First-principles data

| crystal | space group | method | volume after relaxation with a machine-learning interatomic potential instead of DFT [A^3/atom] | ΔEf with both energy and relaxation from an ML potential instead of DFT [eV atom⁻¹] | MLP-predicted formation energy with respect to competing phases for a structure relaxed by the MLP only, without DFT [meV/atom] | experiment |
|---|---|---|---|---|---|---|
| LiCuSi | P63/mmc | a learned potential, on a structure that the potential relaxed and DFT didn't | 12.94 | -0.114 | 82 | - |
| Ba₃Ho₂O₆ (barium holmium oxide) | #167 | a learned potential, on a structure that the potential relaxed and DFT didn't | 17.52 | -3.355 | 20 | - |
| LiGdO₂ (lithium gadolinium oxide) | #118 | a learned potential, on a structure that the potential relaxed and DFT didn't | 12.64 | -3.059 | 106 | - |
| Y2O3 | R-3c | a learned potential, on a structure that the potential relaxed and DFT didn't | 14.41 | -3.942 | 50 | Y2O3 (Ia-3): volume = 14.90 Å³/atom (295 K, diffraction); Y2O3 (α, Ia-3): formation enthalpy = -1905.4 kJ/mol (298 K) |
| intermetallic Li₄SmCd₅ | #83 | a learned potential, on a structure that the potential relaxed and DFT didn't | 19.92 | -0.204 | 49 | - |
| Ti₃As₄ (titanium arsenide) | #220 | a learned potential, on a structure that the potential relaxed and DFT didn't | 16.70 | -0.648 | 206 | - |
| Li₃Ni₂GaGe₂ (lithium nickel gallium germanide) | #160 | a learned potential, on a structure that the potential relaxed and DFT didn't | 12.39 | -0.370 | 34 | - |
| Ti₅MnSb₂O₁₆ | #47 | a learned potential, on a structure that the potential relaxed and DFT didn't | 10.70 | -2.689 | 33 | - |
| MgNiSi (magnesium nickel silicide) | #63 | a learned potential, on a structure that the potential relaxed and DFT didn't | 13.44 | -0.401 | 15 | - |
| MnRuCl5 | C2/m | a learned potential, on a structure that the potential relaxed and DFT didn't | 22.64 | -1.087 | 31 | - |
| LiRhTiO4 | Pmc21 | a learned potential, on a structure that the potential relaxed and DFT didn't | 10.14 | -2.224 | 37 | - |
| Sc₇P₉ (scandium phosphide) | #160 | a learned potential, on a structure that the potential relaxed and DFT didn't | 18.44 | -1.317 | 114 | - |
| Ho₂OsGa₄Ge₂ (holmium osmium gallium germanide) | #139 | a learned potential, on a structure that the potential relaxed and DFT didn't | 18.19 | -0.491 | 92 | - |
| Li₇SbSi₂O₁₀ | #12 | a learned potential, on a structure that the potential relaxed and DFT didn't | 8.04 | -2.494 | 84 | - |
| Y₂InAs (yttrium indium arsenide) | #194 | a learned potential, on a structure that the potential relaxed and DFT didn't | 26.93 | -1.069 | 114 | - |
| RbLi₄AlO₄ (rubidium lithium aluminum oxide) | #2 | a learned potential, on a structure that the potential relaxed and DFT didn't | 11.68 | -2.353 | 70 | - |
| Ho24Ni15B5 | P3 | a learned potential, on a structure that the potential relaxed and DFT didn't | 19.69 | -0.334 | 91 | - |
| LuMn4Si2 | Cmmm | a learned potential, on a structure that the potential relaxed and DFT didn't | 13.83 | -0.400 | 22 | - |
| Ti₅As₆ (titanium arsenide) | #10 | a learned potential, on a structure that the potential relaxed and DFT didn't | 18.27 | -0.816 | 86 | - |
| Li₂Ca₂CrN₄ (lithium calcium chromium nitride) | #12 | a learned potential, on a structure that the potential relaxed and DFT didn't | 12.72 | -0.743 | 115 | - |
| Be₂B₂O₅ | #121 | a learned potential, on a structure that the potential relaxed and DFT didn't | 9.65 | -2.791 | 111 | - |
| CeV₂O₇ (cerium vanadium oxide) | #36 | a learned potential, on a structure that the potential relaxed and DFT didn't | 11.65 | -2.739 | 36 | - |
| intermetallic LaCd₂ | #139 | a learned potential, on a structure that the potential relaxed and DFT didn't | 25.96 | -0.275 | 119 | - |
| cobalt niobate (CoNb₂O₆) | #136 | a learned potential, on a structure that the potential relaxed and DFT didn't | 11.32 | -2.534 | 33 | CoNb2O6 (Pbcn): volume = 11.32 Å³/atom (diffraction) |